Computed values

Compound, Symmetry, Functional, Result, expt.
Ge7Si25, #1, HSE, computed E_g^dir 1.19 eV, -
Ba2MnS3, #62, HSE, computed E_g^dir 2.78 eV; bandgap calculated with spin–orbit coupling (SOC) 2.78 eV, -
ZrSnO4, P2/c, HSE, computed E_g^dir 5.47 eV; mass per unit volume 6.25 g/cm³; formation energy with respect to competing phases 37 meV atom⁻¹, -
orthorhombic YbH2, -, HSE, computed E_g^dir 1.93 eV, -
Cu2ZnSiS4, Pmn21, HSEsol, computed E_g^dir 2.67 eV; mass per unit volume 4.09 g/cm³; formation energy with respect to competing phases -23 meV atom⁻¹, "smallest direct gap = 3.48 eV (wurtz-stannite, single crystal, E parallel to c, extrapolated to 0 K, piezoreflectance), density = 3.94 g/cm³ (orthorhombic wurtz-stannite, observed)"
GaTaO4, #30, HSE, computed E_g^dir 5.28 eV; bandgap calculated with spin–orbit coupling (SOC) 5.10 eV; mass per unit volume 8.20 g/cm³; formation energy with respect to competing phases 36 meV atom⁻¹, "GaTaO4 (P2/c): band gap = 4.61 eV (powder, diffuse reflectance)"
Ag2AlBS4, I-4, HSE, computed E_g^dir 3.40 eV; mass per unit volume 4.24 g/cm³; formation energy with respect to competing phases 35 meV atom⁻¹, -
In2SnTe, #122, HSE, computed E_g^dir 0.23 eV; bandgap calculated with spin–orbit coupling (SOC) 0.00 eV, -